{"compound": "α-silver gallium oxide", "method": "DFT (PBEsol)", "lattice constant a [Å]": 2.985, "lattice constant c [Å]": 18.52, "density [g/cm³]": 7.306, "mean distance to the nearest neighbour [Å]": 2.017, "mean distance from Ag to its 2 nearest neighbours [Å]": 2.081, "experiment": "a = 2.989, c = 18.523 Å (3-layer polytype, powder XRD)"}
{"compound": "SrO₂ (strontium peroxide)", "space_group": "Immm", "system": "external pressure of 10 GPa", "method": "HSE06 hybrid DFT", "lattice constant a [Å]": 4.133, "lattice constant b [Å]": 4.217, "lattice constant c [Å]": 4.771, "density [g/cm³]": 4.777, "mean distance to the nearest neighbour [Å]": 1.804, "shortest distance from Sr to its first shell of neighbours [Å]": 2.483, "experiment": "SrO2 (I4/mmm) at ambient pressure: density 4.78 g/cm³"}
{"compound": "Ca4SeTe3", "space_group": "Cmmm", "method": "r2SCAN meta-GGA", "lattice constant a [Å]": 8.878, "lattice constant b [Å]": 12.54, "lattice constant c [Å]": 4.433, "density [g/cm³]": 4.184, "mean distance to the nearest neighbour [Å]": 3.101}
{"compound": "ordered Sr₀.₅Ca₀.₅HfN₂", "space_group": "P4mm", "method": "r2SCAN meta-GGA", "lattice constant a [Å]": 3.985, "lattice constant c [Å]": 8.154, "density [g/cm³]": 6.934, "mean distance to the nearest neighbour [Å]": 2.134, "shortest distance from Hf to its first shell of neighbours [Å]": 1.990, "longest distance from Hf to its first shell of neighbours [Å]": 2.146}
{"compound": "BaSiP2O8", "space_group": "C2/m", "system": "at 3 GPa", "method": "r2SCAN meta-GGA", "lattice constant a [Å]": 7.760, "lattice constant b [Å]": 4.963, "lattice constant c [Å]": 7.548, "density [g/cm³]": 4.079, "mean distance to the nearest neighbour [Å]": 1.644, "shortest distance from Ba to its first shell of neighbours [Å]": 2.734}
{"compound": "WPd₂", "space_group": "Immm", "system": "(001) plane strained biaxially by +2%", "method": "r2SCAN meta-GGA", "lattice constant a [Å]": 2.807, "lattice constant b [Å]": 4.018, "lattice constant c [Å]": 8.097, "density [g/cm³]": 14.42, "mean distance to the nearest neighbour [Å]": 2.695, "shortest distance from Pd to its first shell of neighbours [Å]": 2.691}
{"compound": "fergusonite LaNbO4", "space_group": "C2/c", "system": "-1.2% biaxial strain in the (001) plane", "method": "r2SCAN meta-GGA", "lattice constant a [Å]": 7.324, "lattice constant b [Å]": 11.43, "lattice constant c [Å]": 5.209, "density [g/cm³]": 5.922, "mean distance to the nearest neighbour [Å]": 1.974, "shortest distance from Nb to its first shell of neighbours [Å]": 1.851, "experiment": "LaNbO4 (C2/c): a = 7.358, b = 11.538, c = 5.213 Å (single crystal, single-crystal X-ray diffraction, on the paper's own axes); unstrained LaNbO4 (monoclinic, C2/c): density 5.906 g/cm³ (powder, X-ray density, XRD unit cell)"}
{"compound": "CdP2", "space_group": "Pna21", "method": "r2SCAN meta-GGA", "lattice constant a [Å]": 9.935, "lattice constant b [Å]": 5.432, "lattice constant c [Å]": 5.200, "density [g/cm³]": 4.127, "mean distance to the nearest neighbour [Å]": 2.299, "experiment": "a = 9.9, b = 5.408, c = 5.171 Å (diffraction, on the paper's own axes), density 4.18 g/cm³ (α, single crystal, X-ray)"}